First-principles data

PBEsol run on Mg5ZnS2Se2Te2 [P1] finished: average high-frequency dielectric constant = 5.346, n_avg (long-wavelength limit, mean over directions) = 2.312
r2SCAN run on Sn4HgSeTe4 [R3m] (remark: without LO-TO splitting) finished: highest phonon wavenumber at q = 0 (without LO–TO splitting) = 136 cm-1
r2SCAN run on WB4 [P6_3/mmc] finished: formation enthalpy = -0.24 eV per atom
r2SCAN run on NiZnGa [Amm2] finished: average DOS within approximately ±0.2 eV of the Fermi level = 0.377 states/eV per atom
LDA run on MnCoZn4 [P4/mmm], -1% uniaxial strain along [100] finished: average DOS within approximately ±0.2 eV of the Fermi level = 0.591 states/eV per atom, near-E_F spin polarization = -15.90 %, highest spin magnetic moment among all atomic sites = 2.543 Bohr magnetons
HSE06 run on Mg2Cd2Zn2SeS5 [P1] finished: computed electronic band gap = 2.96 eV
r2SCAN-L run on Bi3AsSe6 [R3m] finished: electron band mass = 0.21 mₑ
PBEsol run on Zr6GaZn [P-6m2] (remark: doubtful) finished: electrical resistivity at 300 K = 121.5 uOhm cm
HSE03 run on PtRh2Zn [Cmmm] finished: V/N = 14.0 Å^3/atom
PET-OMAD-S (machine-learned potential) run on LuIn6GaN8 [P3m1] finished: lowest optical phonon frequency at Γ (imaginary shown as negative) = 33.61 cm-1, mean phonon thermal conductivity κ_ph at a temperature of 300 K = 30.31 W/(m K), 300 K lattice thermal conductivity (LTC) transverse to the c axis = 36.27 W/(m K), κ_L along the c axis at 300 K = 18.37 W/(m K), isotopically pure lattice thermal conductivity κ_pure at 300 K, averaged over x, y and z = 30.57 W/(m K)
PBEsol run on Sc4GeO8 [C2/m] finished: formation enthalpy = -3.11 eV per atom
HSE06 run on InGaAlBP4 [I-4] finished: computed electronic band gap = 1.80 eV
r2SCAN run on Ba2Mg2SeS3 [Pmm2], +1% uniaxial strain along [001] finished: ε(0) = 13.1
PBEsol run on PtCuSb2 [P-3m1] finished: K_0 = 109 GPa
PBEsol run on BeCu2Cl4 [I-42m] finished: hole effective mass m_h* harmonically averaged over directions = 1.835 mₑ, G_VRH = 13.67 GPa, Young's modulus E in the Hill approximation = 36.07 GPa, elastic constant C11 = 43.19 GPa, elastic constant C12 = 21.66 GPa, elastic constant C13 = 31.31 GPa
LDA run on Ti2N [P-3m1], +1.2% shear strain between [11-20] and [1-100] finished: average DOS within approximately ±0.2 eV of the Fermi level = 1.048 states/eV per atom, mean magnitude of the group velocity on the Fermi surface = 2.181 10⁵ m/s, total energy per atom referenced to zero strain = 0.816 meV/atom, σ_shear = 1.919 GPa
GAM run on Al6PAs3Sb2 [P3m1] finished: formation enthalpy = 0.27 eV per atom
r2SCAN run on HfTiNS [P-3m1] finished: phonon-limited in-plane resistivity ρ_ab at 300 K = 23.77 uOhm cm, phonon-limited resistivity along the c axis at 300 K = 63.24 uOhm cm, total EPC strength λ = 0.563, electron mean free path λ (300 K) = 4.451 nm
HSE06 run on rutile SnO2 [P42/mnm], +2.4% shear strain between [001] and [110] (remark: without LO-TO splitting) finished: highest phonon wavenumber at q = 0 (without LO–TO splitting) = 776 cm-1 [lab value: unstrained SnO2 (rutile, P42/mnm): highest zone-centre phonon = 779.2 cm⁻¹ (powder, Raman)]
OFR2 run on CsRbSiH6 [F-43m] finished: electron band mass = 0.45 mₑ
HSE06 run on Cd5Hg2S6Se [Imm2], +2% uniaxial strain along [100] finished: longest Se–X distance (X = first-shell neighbor) = 2.657 Å, ⟨ε_⊥⟩ = -0.717 %
r2SCAN run on Si3Ge2Sn [P3m1] finished: V/N = 23.2 Å^3/atom
SCAN+rVV10 run on cinnabar (HgS) finished: V/N = 24.6 Å^3/atom [lab value: volume = 23.55 Å³/atom (diffraction)]
CAM-B3LYP run on In4BiSb3 [P-43m], +0.8% uniaxial strain along [001] finished: computed electronic band gap = 1.65 eV